Q: What does AM05 give for LaCuO3 (space group R-3c) (-1.2% uniaxial strain along [0001])?
A: The density of states within about 0.2 eV of the Fermi energy is 0.272 states/eV per atom.

Q: What does vdW-DF-cx give for AgCu7 (space group No. 123)?
A: The density of states within about 0.2 eV of the Fermi energy is 0.288 states/eV per atom.

Task: estimate the DFT-PBEsol result for NbRu2 (space group No. 227).
Answer: density of states within about 0.2 eV of the Fermi energy 1.202 states/eV per atom, modulus of rigidity (Hill average) 110.2 GPa, Young's modulus (Voigt–Reuss–Hill average) 292.2 GPa, C11 391.9 GPa, C12 225.0 GPa and C44 132.7 GPa

Q: What does DFT (r2SCAN) give for CdLaZnIn2 (space group I-4m2)?
A: The density of states within about 0.2 eV of the Fermi energy is 0.266 states/eV per atom, the ħω_p (directional average) is 4.231 eV, the bare in-plane plasma frequency ωp,ab is 4.415 eV, the Drude ħω_p (c-axis component) is 3.837 eV, the direction-averaged resistivity scaling figure of merit (ρ0λ) is 22.86 10⁻¹⁶ Ω m² and the in-plane ρλ product is 22.55 10⁻¹⁶ Ω m².

Q: What does SOGGA give for VRuPtAu (space group No. 47) (-3% biaxial strain in the (100) plane)?
A: The density of states within about 0.2 eV of the Fermi energy is 0.989 states/eV per atom, the mean Fermi speed is 2.782 10⁵ m/s, the spin polarization around the Fermi energy is 49.54 %, the maximum local spin moment is 0.851 μB, the total energy per atom referenced to zero strain is 33.77 meV/atom and the average in-plane stress (σxx + σyy)/2 (tensile > 0) is -13.29 GPa.

Q: What does hybrid DFT (HSE06) give for SrAlSn3 (space group No. 107)?
A: The density of states within about 0.2 eV of the Fermi energy is 0.323 states/eV per atom.

Task: estimate the DFT (r2SCAN) result for MgTi2Pt2 (space group Immm).
Answer: density of states within about 0.2 eV of the Fermi energy 0.666 states/eV per atom, spin polarization around the Fermi energy 1.06 %, maximum local spin moment 0.559 μB, ħω_p (directional average) 3.813 eV and direction-averaged resistivity scaling figure of merit (ρ0λ) 14.02 10⁻¹⁶ Ω m²

Task: estimate the rSCAN result for Sn3Si6C (space group Imm2) (at 4 GPa).
Answer: density of states within about 0.2 eV of the Fermi energy 0.116 states/eV per atom

Task: estimate the hybrid DFT (HSE06) result for Ta3Ni (space group No. 123).
Answer: density of states within about 0.2 eV of the Fermi energy 0.706 states/eV per atom, mean Fermi speed 4.861 10⁵ m/s, modulus of rigidity (Hill average) 54.96 GPa, Young's modulus (Voigt–Reuss–Hill average) 151.7 GPa, C11 277.2 GPa and C12 225.3 GPa

Task: estimate the WC result for LaScPt2Zn (space group No. 119) (-3% biaxial strain in the (001) plane).
Answer: density of states within about 0.2 eV of the Fermi energy 0.675 states/eV per atom

Q: What does SOGGA give for BaMn2Bi2 (space group I4/mmm) (at 0.5 GPa)?
A: The density of states within about 0.2 eV of the Fermi energy is 0.158 states/eV per atom and the maximum local spin moment is 3.667 μB.
Measurements on BaMn2Bi2 (ThCr2Si2-type, I4/mmm) at ambient pressure find an ordered moment of 3.83 μB (single crystal, for Mn, 4 K, single-crystal neutron diffraction).

Q: What does DFT (r2SCAN) give for MoSiB4 (space group Immm) (on the lattice of MoAlB4)?
A: The density of states within about 0.2 eV of the Fermi energy is 0.265 states/eV per atom, the ħω_p (directional average) is 6.229 eV and the direction-averaged resistivity scaling figure of merit (ρ0λ) is 9.925 10⁻¹⁶ Ω m².

Q: What does hybrid DFT (HSE06) give for vanadium (V) (space group No. 227)?
A: The density of states within about 0.2 eV of the Fermi energy is 1.058 states/eV per atom.

Task: estimate the hybrid DFT (HSE06) result for β-zirconium monosilicide (space group No. 63).
Answer: density of states within about 0.2 eV of the Fermi energy 0.209 states/eV per atom

Q: What does DFT (r2SCAN) give for ZrV3C4 (space group No. 221) (on the lattice of ZrTa3C4)?
A: The density of states within about 0.2 eV of the Fermi energy is 0.678 states/eV per atom.

Q: What does AM05 give for Y2MoAl3 (space group No. 166) (on the lattice of Sc2MoAl3)?
A: The density of states within about 0.2 eV of the Fermi energy is 0.690 states/eV per atom.